NaCuCdS2 in P3m1 was studied in r2SCAN+rVV10, where its effective mass of electrons equals 0.17 mₑ. Within DFT (PBEsol), Hf1 Mg3 Ni6 Ti2 in Cmmm is found to have a V/N of 14.2 A^3/atom. stannite Cu2CdGeSe4 in I-42m (-1.5% biaxial strain in the (100) plane) was studied in r2SCAN0, where its calculated band-gap energy equals 1.75 eV. In the lab, unstrained Cu2CdGeSe4 (α, stannite type, I-42m) shows a band gap of 1.29 eV. Within r2SCAN meta-GGA, rhombohedral lanthanum ferrite (under uniaxial strain of -1% in the [11-20] direction) is found to have a V/N of 12.2 A^3/atom. As measured, unstrained LaFeO3 (Pnma) has a volume of 12.11 Å³/atom (diffraction). CuGe2As3 in Cc was studied in r2SCAN meta-GGA, where its V/N equals 22.0 A^3/atom. Within SCAN, B1 Co1 Mg1 Pt2 in P4/mmm (at the lattice parameters of MgCoNi2B) is found to have a DOS near E_F (about ±0.2 eV) of 0.373 states/eV per atom, a DOS spin polarization near E_F of -24.25 % and a maximum spin magnetic moment on a single atom of 1.182 μ_B. Co1 H6 Li1 Na2 in Fm-3m was studied in PET-OMat-S (machine-learned potential) (remark: without LO-TO splitting), where its highest optical phonon frequency at Γ equals 1860 1/cm. Within r2SCAN meta-GGA, As1 S2 in P-3m1 is found to have a V/N of 21.1 A^3/atom. ordered TiV2Mo0.5W0.5C2 in Cm was studied in r2SCAN meta-GGA, where its formation energy equals -0.55 eV/atom. Within r2SCAN meta-GGA, ordered Na0.5Li0.5NbS2 in P-3m1 is found to have a harmonic mean of the directional hole effective masses of 0.590 mₑ, a G_VRH of 57.84 GPa, an E_VRH of 141.4 GPa, a C11 of 189.3 GPa and a C12 of 53.88 GPa. Within DFT (PBEsol), PtPd3P in C2/m (+1% biaxial strain in the (001) plane) is found to have a calculated band-gap energy of 0.00 eV. TaSn3S2Se6 in P2/m was studied in r2SCAN+rVV10, where its V/N equals 25.1 A^3/atom. LaNiBi in P63/mmc was studied in rMS-RPBEl, where its V/N equals 24.8 A^3/atom. Ca1 Ge1 Pd2 Si1 in P4/nmm was studied in rVV10, where its V/N equals 19.0 A^3/atom. Within PET-OMat-S (machine-learned potential), CdMn2O4 in Imma is found to have a G_VRH of 38.28 GPa, an E_VRH of 103.5 GPa, a Hill-averaged Poisson ratio of 0.352, a polycrystalline longitudinal sound velocity of 5.564 km/s, an aggregate shear-wave velocity V_S of 2.662 km/s and a Debye characteristic temperature from elastic data of 383.3 K. scandium(III) sulfide in Fddd (0.5 GPa) was studied in r2SCAN+D3(BJ), where its harmonic mean of the directional hole effective masses equals 0.462 mₑ. Hf5 Rh4 Sc1 in P4/mmm was studied in DFT (PBEsol), where its calculated band-gap energy equals 0.00 eV. Sc3CoPt2 in P4/mmm (at 4 GPa) was studied in DFT-LDA (remark: doubtful), where its magnetic moment per atom equals 0.00 μB per atom. Within DFT (PBEsol), ordered LaCuAl0.5In0.5Ga2 in Pmm2 is found to have a calculated band-gap energy of 0.00 eV. Au8 Bi1 In2 in P-1 was studied in HSE06 hybrid DFT, where its calculated band-gap energy equals 0.00 eV. ordered Hf0.25Ti0.75Si0.5Ge0.5 in Pm was studied in r2SCAN meta-GGA, where its DOS near E_F (about ±0.2 eV) equals 0.279 states/eV per atom. Co4 Cu1 Se8 in F-43m was studied in DFT (PBEsol), where its DOS near E_F (about ±0.4 eV) equals 0.541 states/eV per atom. Within r2SCAN meta-GGA, ordered Cd0.875Hg0.125S0.875Se0.125 in R3m is found to have a formation energy of -0.72 eV/atom. Al1 Mo4 Ti1 in C2/m (uniaxially strained by +1.5% along [001], zero transverse strain) was studied in r2SCAN meta-GGA, where its mean NN distance equals 2.664 Å, its shortest Mo–neighbor distance in the first coordination shell equals 2.620 Å and its longest Mo–neighbour distance in the first coordination sphere equals 3.276 Å.